DFT (r2SCAN) predicts that Rh7Nb [Fm-3m, no. 225] has an enthalpy of formation of -0.26 eV atom⁻¹.

hybrid DFT (HSE06) predicts that Ti2MoAu [Fm-3m] has a minimum optical phonon frequency ω_min at the Γ point (imaginary modes negative) of 165.1 cm⁻¹.

MGGAC gives AuBO2 [Cc, no. 9] a mh* (harmonic average over directions) of 0.655 m0.

DFT (r2SCAN) predicts that Pd3Ni3Ti2 [C222, no. 21] has a DOS within ~0.4 eV of EF of 0.866 states/eV per atom, a Γ-point frequency of the computational cell's topmost phonon branch of 262.2 cm⁻¹ and an energy relative to the composition-weighted average of TiPd3 and TiNi3 in their I4/mmm forms of 51.02 meV per atom.

DFT (LDA) predicts that GaAlTa8Ge2 [P422, no. 89] (remark: doubtful: it includes the strain energy of another functional's geometry) has an energy relative to the composition-weighted average of Ta4AlGe and Ta4GaGe in their I422 forms of -0.085 meV per atom.

DFT (LDA) gives In3NAs2 [P3m1] (+1% biaxial strain in the (10-10) plane) a DOS within ~0.2 eV of EF of 0.136 states/eV per atom, an energy relative to the unstrained structure of 1.656 meV per atom and a mean in-plane normal stress in the tension-positive convention of 1.164 GPa.

DFT (LDA) predicts that SiGeO4 [I-4, no. 82] has a mean high-frequency relative permittivity of 2.472, a mean long-wavelength refractive index of 1.572 and a birefringence n∥ − n⊥ relative to the optic axis of 0.011.

PBEsol+DMFT predicts that CoB [Cmcm] has a maximum dynamically screened moment of a d shell in the paramagnetic state of 0.114 μB, a largest instantaneous d-shell magnetic moment of 1.411 μB and a quasiparticle mass enhancement of 1.315.

PBEsol+DMFT gives MnFe2Si [Fm-3m] (+1.2% shear strain between [110] and [001]) a maximum dynamically screened moment of a d shell in the paramagnetic state of 2.685 μB and a largest instantaneous d-shell magnetic moment of 3.028 μB.

DFT (r2SCAN) predicts that In3CoBa [Pm-3m, no. 221] (remark: doubtful) has a DOS within ~0.2 eV of EF of 0.574 states/eV per atom.

DFT (r2SCAN) predicts that Zn2Cd2S3Te [R3m, no. 160] has an enthalpy of formation of -0.74 eV atom⁻¹.

MS-B86bl predicts that Hg2Zn2Se3S [C2] (remark: doubtful: it includes the strain energy of another functional's geometry) has an energy relative to the composition-weighted average of HgZnS2 and HgZnSe2 in their I-42d forms of 3.312 meV per atom.

DFT (r2SCAN) gives Hf2AlO [P63/mmc] (on the lattice of Ti2AlO) a phonon resistivity ρph perpendicular to c at room temperature of 25.16 uOhm cm, a c-axis ρe-ph at room temperature of 52.64 uOhm cm, an electron-phonon mass enhancement parameter λ of 0.412 and a 300 K electron mean free path of 5.793 nm.

r2SCAN+D3(BJ) predicts that beta-trisilicon tetranitride (uniaxial strain ∥ [11-20]: -2.25%) has a mean high-frequency relative permittivity of 4.000 and a mean long-wavelength refractive index of 2.000. Experiment gives unstrained Si3N4 (P63/m) an electronic permittivity of 4. Experiment gives unstrained Si3N4 (β, P63/m) a refractive index of 2.05 (at 589 nm, in the basal plane).

DFT (r2SCAN) predicts that GaCoBa2 [R3m, no. 160] (uniaxial strain ∥ [11-20]: +0.5%) (remark: doubtful) has a Fermi velocity averaged over the Fermi surface of 1.935 10⁵ m/s.

PET-MAD-S 1.6 (machine-learned potential) predicts that Zn5Zr [Cmmm, no. 65] (remark: without LO-TO splitting) has a top zone-centre optical mode of 231 cm⁻¹.